Computed values

InAlO3 in R3 by MACE-MPA-0 (machine-learned potential) -> bulk modulus B 140 GPa
ZnWO4 in P2/c by DFT (PBEsol) (remark: doubtful) -> mh* (harmonic average over directions) 2.140 mₑ
MoRu2Ni2Al4 in P3m1, on the lattice of MoRu2Pt2Al4 by DFT (PBEsol) -> DOS near EF (about ±0.2 eV) 0.792 states/eV per atom
Ni2AsBi in P-6m2, +1.5% biaxial strain in the (0001) plane, other dimensions held by PET-MAD-S 1.6 (machine-learned potential) -> elastic strain energy 5.652 meV per atom, average of the two in-plane principal stresses (tension taken as positive) 3.511 GPa
Cd5Ga3 in C2/m, on the lattice of Tl5Ga3 by DFT (PBEsol) -> average nearest-neighbour interatomic distance 3.121 Å, mean bond length between the Cd site and its 12 nearest neighbours 3.275 Å
Pt3NiGe2Si2 in Pm, +1.2% uniaxial strain along [010] by DFT (PBE) (remark: doubtful) -> elastic strain energy 0.883 meV per atom
In2GaAlO6 in R3, +3% biaxial strain in the (11-20) plane by DFT (PBEsol) -> calculated band-gap energy 1.77 eV
matlockite (PbFCl) in P4/nmm, -1.5% uniaxial strain along [001] by DFT (PBEsol) -> average volume per atom 19.8 Å³/atom [experiment: unstrained PbFCl (P4/nmm): volume 20.32 Å³/atom (diffraction)]
Na2Cr2Al2O7 in Cc by PBE+U -> average volume per atom 13.8 Å³/atom
In2Ga2P3Sb in Cm by DFT (PBEsol) -> enthalpy of formation -0.19 eV per atom
Co2NiSi6 in P-3m1, -2.4% uniaxial strain along [0001] by DFT (PBE) -> DOS near EF (about ±0.2 eV) 0.239 states/eV per atom, elastic strain energy 6.381 meV per atom, uniaxial stress (+ tensile, − compressive) -6.297 GPa
HfTi4V2N7 in R3m, -2.25% biaxial strain in the (0001) plane by DFT (PBEsol) -> DOS near EF (about ±0.4 eV) 0.472 states/eV per atom, elastic strain energy 16.26 meV per atom, average of the two in-plane principal stresses (tension taken as positive) -12.76 GPa
Ba2ZrHfO6 in Fm-3m by DFT (PBEsol) -> bulk modulus B 168 GPa
PbGe in P3m1 by DFT (PBE) -> theoretical density 6.998 g cm⁻³, average nearest-neighbour interatomic distance 2.701 Å, a-axis lattice constant 4.484 Å, length of lattice vector c 15.25 Å, mean bond length between the Pb site and its 4 nearest neighbours 2.894 Å
ordered Zr0.5Ti0.5N in P4/mmm by DFT (PBE) -> softest optical mode frequency at q = 0 (negative if unstable) 216.1 cm-1
ordered Sn0.125Si0.375Ge0.5 in P3m1, +3% shear strain between [0001] and [1-100] by optB88-vdW -> DOS near EF (about ±0.2 eV) 0.097 states/eV per atom
Ga3N2P in P3m1, +1.2% biaxial strain in the (0001) plane by DFT (PBEsol) -> average volume per atom 14.2 Å³/atom
Zr2AgCu3 in P3m1 by r2SCAN meta-GGA -> DOS near EF (about ±0.2 eV) 0.596 states/eV per atom
TiNbSi2 in Pmmm, -3% uniaxial strain along [010] by DFT-LDA -> average volume per atom 14.5 Å³/atom
ilmenite-type MnGeO3 in R-3, at 15 GPa by r2SCAN meta-GGA -> magnetic moment per atom 0.00 μ_B/atom
TiZr2NbN4 in Cmmm by PET-MAD-S 1.6 (machine-learned potential) -> softest optical mode frequency at q = 0 (negative if unstable) -90.28 cm-1
ZrSSe, 2D slab by DFT (PBEsol) -> conduction-band effective mass 0.39 mₑ
Au2Pb in Fd-3m by PET-OMat-S (machine-learned potential) -> average volume per atom 22.2 Å³/atom [experiment: volume 20.75 Å³/atom (diffraction)]
Na2Sb2O3Se in Imm2 by MACE-MPA-0 (machine-learned potential) (remark: without LO-TO splitting) -> maximum zone-center phonon frequency (no LO-TO splitting) 484 cm-1
paratellurite (tellurium(IV) oxide), -3.6% uniaxial strain along [110] by HSE06@PBE -> calculated direct band gap 4.087 eV [experiment: unstrained TeO2 (alpha-TeO2 (paratellurite), P41212): smallest direct gap 3.79 eV (powder, diffuse reflectance spectroscopy)]
β-Si3N4 in P63/m by MACE-MPA-0 (machine-learned potential) -> softest optical mode frequency at q = 0 (negative if unstable) 177.1 cm-1
BN in F-43m, -3% uniaxial strain along [111] by CHGNet 0.3.0 (machine-learned potential) -> elastic strain energy 10.70 meV per atom, uniaxial stress (+ tensile, − compressive) -20.01 GPa
Ba2SrTi3O9 in Pmm2 by HSE06 hybrid DFT -> calculated band-gap energy 3.23 eV
TiNbGe2 in Cmmm, at 2.5 GPa by DFT (PBE) -> average volume per atom 16.3 Å³/atom
Pb8Cd2S5Te5 in Cm by DFT (PBE) -> average volume per atom 31.2 Å³/atom
FeB-type titanium monosilicide, -0.75% biaxial strain in the (001) plane by DFT (PBE) -> DOS near EF (about ±0.2 eV) 0.315 states/eV per atom, elastic strain energy 1.900 meV per atom, average of the two in-plane principal stresses (tension taken as positive) -2.442 GPa
CoRu in P4/nmm by DFT (PBEsol) -> softest optical mode frequency at q = 0 (negative if unstable) 155.4 cm-1